Compound	Symmetry	Case	lab value	Functional	Remark	Average volume per atom [Å^3/atom]
rhombohedral In4S3SeTe2	R3m	-	-	r2SCAN+rVV10	-	26
trigonal ZrLa2N3	P-3m1	-	-	PBEsol	-	15
orthorhombic indium orthovanadate	Cmcm	+0.75% biaxial strain in the (100) plane	unstrained InVO4 (Cmcm): volume 13.53 Å³/atom (diffraction)	r2SCAN	-	14
tetragonal InCuTiZr	P4mm	-	-	PBEsol	-	17
tetragonal MoTa2Si2	P4/mbm	-	-	r2SCAN	-	15
Y2Cu3Zn	Cm	-	-	r2SCAN+SOC	-	18
tetragonal RhIrNb2	P4/mmm	-	-	r2SCAN	-	16
cubic dicalcium silicide	-	+4.5% uniaxial strain along [001]	-	PBEsol	-	31
cubic Cu2C	Fm-3m	-	-	r2SCAN	-	10
trigonal Cd2CaSb2	P-3m1	at 2 GPa	Cd2CaSb2 (P-3m1) at ambient pressure: volume 28.44 Å³/atom (diffraction)	PET-OMAD-S (machine-learned potential)	-	27
monoclinic Sn2Pb4S2Te3Se	C2	-	-	HSE06	-	31
tetragonal CuAg2GeTe4	I-42m	-	-	PET-OMat-S (machine-learned potential)	-	30
tetragonal AlInNa2S4	I-4	-	-	PBEsol+D3(BJ)	doubtful: it relaxed to a cell whose proportions differ from the given one's by over 8%	23
tetragonal BiRbFr2H2F4	I4/mmm	-	-	PET-MAD-S 1.6 (machine-learned potential)	-	24
trigonal Ag2CaSe2	P-3m1	-	-	r2SCAN	-	23
rhombohedral Hf2B	R3m	-	-	PBEsol	-	16